First-principles data

| formula | space group | experiment | method | remark | theoretical Eg [eV] |
|---|---|---|---|---|---|
| rhombohedral CaTiO₃ | R3̄ | CaTiO3 (perovskite, Pnma): band gap 3.49 eV (commercial sample) | HSE06 | - | 5.43 |
| monoclinic NaInGe₂N₄ | Pc | - | r2SCAN | - | 1.74 |
| orthorhombic CsMgSiTe₃ | Pbcn | - | r2SCAN+rVV10 | - | 2.26 |
| monoclinic ZnBeS₂ | Cm | - | r2SCAN | - | 3.63 |
| orthorhombic SbAsPCl₁₃ | Cmc2₁ | - | G0W0 with spin-orbit coupling | - | 4.51 |
| orthorhombic Sc₇W₃O₂₀ | Cmmm | - | r2SCAN+U | - | 0.00 |
| triclinic Tb₆NiBr₁₀ | P1̄ | - | HSE06 | 4f levels left out | 0.80 |
| stannite Cu₂HgGeS₄ | - | Cu2HgGeS4 (high-temperature orthorhombic, Pmn21): band gap 1.6 eV | HSE06 | - | 1.09 |
| hexagonal RbNaHo₂O₄ | P6̄m2 | - | HSE06 | 4f levels left out | 5.37 |
| bixbyite In₂O₃ | - | band gap 2.6 eV (cubic, indirect, forbidden) | DD-r2SCANH with spin-orbit coupling | - | 3.50 |
| cubic Ti₁₇Ru₂₅Rh₆Ge₁₆ | I4̄3m | - | r2SCAN | - | 0.00 |
| tetragonal BaCd₁₈Zn₁₇Se₃₆ | I4̄2m | - | r2SCANh | - | 1.91 |
| OsPPo | P21/c | - | HSE06 | - | 1.25 |
| cubic perovskite AgMgF₃ | - | - | HSE06 | - | 4.24 |
| hexagonal WMoS₄ | P6̄m2 | WMoS4 (alloy, P63/mmc): band gap 1.4 eV (photoluminescence at ambient conditions) | HSE06 | - | 1.31 |
| monoclinic In₂Se₅ | C2/m | - | HSE06 | - | 1.53 |
| triclinic CsRe₈Te₈Se₈Cl₃₁ | P1 | - | HSE06+D3 | - | 1.77 |
| Ag8CrV7F48 | C2/m | - | HSE06 | - | 0.00 |
| cubic In₄SbAs₃ | P4̄3m | - | r2SCAN+rVV10 | - | 0.00 |
| monoclinic MgSnO₂(OH)₂ | C2/m | - | HSE06 | - | 4.83 |
| orthorhombic K₂ZnH₂Te | Pmmn | - | an optimally tuned hybrid with spin-orbit coupling | - | 4.57 |
| tetragonal Cu₂NiAlS₄ | I4̄ | - | r2SCAN | - | 0.00 |
| Fe3Si | P63/mmc | Fe3Si (Fm-3m): band gap 0 eV (metallic, no gap) | r2SCAN | - | 0.00 |
| rhombohedral CuIn₃₁P₃₁I | R3m | - | r2SCAN+rVV10 | - | 0.77 |